| Compound | Space group | System | measured | Functional | Remark | Result |
|---|---|---|---|---|---|---|
| tetragonal magnesium dihydride | - | - | - | HSE06 hybrid DFT | - | calculated band gap 4.93 eV |
| orthorhombic HfTiCN | Pmma, #51 | - | - | r2SCAN meta-GGA | - | ρ(300 K) 53.1 μΩ cm |
| 10H-carborundum | P3m1, #156 | biaxially strained by -0.5% in the (10-10) plane | - | DFT (PBEsol) | - | strain energy per atom 0.892 meV/atom; mean in-plane stress (negative in compression) -2.786 GPa |
| orthorhombic La2Ag4ZnIn3 | Amm2, #38 | sheared by +6.75% between the [100] and [010] axes | - | PET-OMAD-S (machine-learned potential) | - | strain energy per atom 6.012 meV/atom; shear stress τ 1.222 GPa |
| hexagonal NbCuB | P-62m, #189 | - | - | DFT (PBEsol) | - | formation energy from the elements -0.28 eV per atom |
| orthorhombic scandium oxide chloride | Pmmn, #59 | - | - | HSE06+D3(BJ) | - | calculated band gap 6.01 eV |
| rhombohedral MnSnF6 | R-3, #148 | - | - | HSE06 hybrid DFT | not the ground state | calculated band gap 3.81 eV |
| tetragonal K2MgTiTe4 | I-42m, #121 | - | - | DFT (PBEsol) | - | formation energy from the elements -0.83 eV per atom |
| zinc-blende magnesium selenide | F-43m, #216 | - | band gap = 4.05 eV (zinc blende, 300 K) | HSEsol | - | calculated band gap 3.50 eV |
| NaBC | P63/mmc | - | - | HSEsol | - | calculated Eg^dir 1.888 eV; median ħω of optical transitions 4.276 eV |
| trigonal NbSi4C5 | P3m1, #156 | - | - | vdW-DF-cx | - | average DOS within approximately ±0.2 eV of the Fermi level 0.324 states/eV per atom |
| cubic Hf2MoCu | Fm-3m, #225 | - | - | DFT (PBEsol) | - | elastic stiffness c44 77.21 GPa; Voigt-Reuss-Hill Poisson ratio ν_VRH 0.325; longitudinal sound velocity vl (polycrystalline) 4.427 km s⁻¹; vt (polycrystal) 2.256 km s⁻¹; Debye temperature derived from elastic moduli 292.8 K |
| LuPd2Ag | P4/mmm | - | - | HISS | - | average DOS within approximately ±0.2 eV of the Fermi level 0.275 states/eV per atom; average vF 3.649 10⁵ m/s; Hill-averaged shear modulus GH 48.53 GPa; Young's modulus E in the Hill approximation 128.4 GPa; elastic stiffness c11 175.4 GPa; elastic stiffness c12 85.65 GPa |
| rhombohedral manganese(II) carbodiimide | R-3m, #166 | - | - | r2SCAN meta-GGA | - | maximum local spin moment 4.346 Bohr magnetons |
| orthorhombic MnCd3O4 | Pmmm, #47 | - | - | DFT (PBEsol) | not the ground state; without LO-TO splitting | highest-frequency Γ mode without LO–TO splitting 441 cm-1 |
| MnP-type iridium monosilicide | Pnma, #62 | - | volume = 13.99 Å³/atom (diffraction) | DFT-LDA | - | atomic volume 13.9 A^3/atom |
| rhombohedral CuYTe2 | R3m, #160 | - | - | MVS | - | hole effective mass mh* harmonically averaged over directions 0.410 m_0 |
| Li2CaMgCl6 | R3 | - | - | DFT (PBEsol) | - | hole effective mass mh* harmonically averaged over directions 1.206 m_0; Hill-averaged shear modulus GH 15.90 GPa; Young's modulus E in the Hill approximation 41.10 GPa; elastic stiffness c11 53.24 GPa; elastic stiffness c12 22.99 GPa; elastic stiffness c13 22.33 GPa |
| TiSn3S6Te2 | P3m1 | -4.5% uniaxial strain along [11-20] | - | r²SCAN+D3(BJ) | - | atomic volume 23.7 A^3/atom |
| InGa2AlAs2P2 | P2 | - | - | r2SCAN meta-GGA | - | εs 12.1 |
| Cu2CdSnTe4 | I-42m | -1.6% uniaxial strain along [001] | - | r²SCAN+rVV10 | - | strain energy per atom 0.829 meV/atom; uniaxial stress (+ tensile, − compressive) -0.548 GPa |
| monoclinic Ag3AuSn | Cm, #8 | - | - | r²SCAN-L | doubtful: it includes the strain energy of another functional's geometry | formation energy from the elements -0.01 eV per atom |
| CuC2N3 | Cmcm | - | - | MACE-MPA-0+D3(BJ) (machine-learned potential) | doubtful: it relaxed to a cell whose proportions differ from the given one's by over 8% | frequency of the lowest Γ-point optical mode (negative values denote imaginary frequencies) 31.50 cm-1 |
| rhombohedral V2WTa2 | R-3m, #166 | - | - | r2SCAN meta-GGA | - | phonon resistivity ρph perpendicular to c at T = 300 K 19.30 μΩ cm; ρph(300 K) along c 19.99 μΩ cm; electron-phonon mass enhancement parameter λ 0.869; electronic mean free path ℓ at 300 K 3.030 nm |
| orthorhombic Ag3Zn2Al | Cmmm, #65 | - | - | DFT (PBEsol) | - | average DOS within approximately ±0.2 eV of the Fermi level 0.205 states/eV per atom |
| monoclinic Sr2TaNbF14 | Pm, #6 | biaxially strained by +1.5% in the (001) plane | - | DFT (PBEsol) | - | frequency of the lowest Γ-point optical mode (negative values denote imaginary frequencies) 55.59 cm-1; mean clamped-ion dielectric constant 2.534; static refractive index n(0) averaged over directions 1.592 |
| monoclinic ordered PbSe0.8Te0.2 | C2/m, #12 | - | - | HISS+SOC | - | calculated band gap 0.31 eV |
| rhombohedral Ag2TeF6 | R-3, #148 | - | - | HSE06+D3(BJ) | - | atomic volume 15.7 A^3/atom |
| CaZrO3 | Cmcm | - | - | GW (G₀W₀@r²SCAN) | - | calculated band gap 4.90 eV |
| tetragonal La2SbO2 | I4/mmm, #139 | - | - | MACE-MPA-0 (machine-learned potential) | - | atomic volume 22.9 A^3/atom |
| tetragonal dicobalt boride | I4/mcm, #140 | - | net moment = 0.54 μB/atom (at a low temperature, by magnetometry, on a single crystal) | SCAN | - | net spin moment 0.88 Bohr magnetons per atom |
| orthorhombic yttrium sesquioxide | Pbcn, #60 | under 20 GPa | Y2O3 (Ia-3) at ambient pressure: band gap = 5.6 eV (approximate value) | r2SCAN meta-GGA | - | calculated Eg^dir 5.029 eV |